Calculated properties

HSE03 gives an ultrathin sheet of WSSe (P3m1) (2 layers) an IP of 4.88 eV. PET-OMat-S (machine-learned potential) predicts that a neutral Sc<sub>Ga</sub> center (site 3 of 3) in ScGa<sub>3</sub>O<sub>6</sub> (R3) (40-atom cell, from the pure elements) has a ΔE<sub>f</sub> of -4.09 eV. DFT (r2SCAN) predicts that berlinite-type gallium phosphate has a V/N of 12.8 Å³ per atom. As measured, it has a volume of 12.60 Å³/atom (173 K, diffraction). DFT (PBEsol) predicts that InBNSb (P3m1) (remark: without LO-TO splitting) has a top zone-centre optical mode of 852 cm^-1.